DFT results

Q: What does r2SCAN give for orthorhombic ordered Ge0.125Si0.875 (space group Pmm2)?
A: The lattice parameter a is 3.866 Å, the unit cell dimension b is 7.729 Å, the unit-cell parameter c is 5.462 Å, the D_calc is 2.739 g/cm^3 and the average nearest-neighbour interatomic distance is 2.358 Å.

Q: What does r2SCAN give for orthorhombic Ge8SiC (space group Imm2) (-2.4% isotropic strain within the (001) plane)?
A: The lattice parameter a is 3.747 Å, the unit cell dimension b is 3.750 Å, the unit-cell parameter c is 27.74 Å, the D_calc is 5.292 g/cm^3, the average nearest-neighbour interatomic distance is 2.307 Å and the shortest C–neighbor distance in the first coordination shell is 2.154 Å.

Task: estimate the HSE06 result for monoclinic InAl3As2Sb2 (space group Cm).
Answer: lattice parameter a 15.70 Å, unit cell dimension b 4.263 Å, unit-cell parameter c 7.352 Å, D_calc 4.477 g/cm^3, average nearest-neighbour interatomic distance 2.544 Å and ∠(a, c) of the conventional cell 117.4 deg

Task: estimate the r2SCAN result for BaSrAsBr (space group R3m).
Answer: lattice parameter a 4.665 Å, unit-cell parameter c 22.95 Å, D_calc 4.374 g/cm^3, average nearest-neighbour interatomic distance 3.205 Å and average distance from As to its 6 nearest neighbors 3.157 Å

Q: What does HSE06+D3 give for Li2H6PtO6 (space group P-3)?
A: The lattice parameter a is 5.312 Å, the unit-cell parameter c is 4.463 Å, the D_calc is 4.735 g/cm^3, the average nearest-neighbour interatomic distance is 1.181 Å and the average distance from Li to its 6 nearest neighbors is 2.120 Å.
When Li2H6PtO6 (P-3) is measured, a = 5.341 Å.

Task: estimate the HSE06 result for monoclinic Sr2CAs2ClBr (space group Cm).
Answer: lattice parameter a 8.938 Å, unit cell dimension b 5.453 Å, unit-cell parameter c 8.958 Å, D_calc 3.590 g/cm^3, average nearest-neighbour interatomic distance 2.441 Å and ∠(a, c) of the conventional cell 106.5 deg

Task: estimate the r2SCAN result for tetragonal Sc2PdAg (space group P4/mmm).
Answer: lattice parameter a 3.350 Å, unit-cell parameter c 6.736 Å, D_calc 6.682 g/cm^3 and average nearest-neighbour interatomic distance 2.882 Å

Task: estimate the HSE06 result for Sc2AlN3 (space group Immm).
Answer: lattice parameter a 3.066 Å, unit cell dimension b 4.433 Å, unit-cell parameter c 9.186 Å, D_calc 4.227 g/cm^3, average nearest-neighbour interatomic distance 2.128 Å and shortest Al–neighbor distance in the first coordination shell 2.094 Å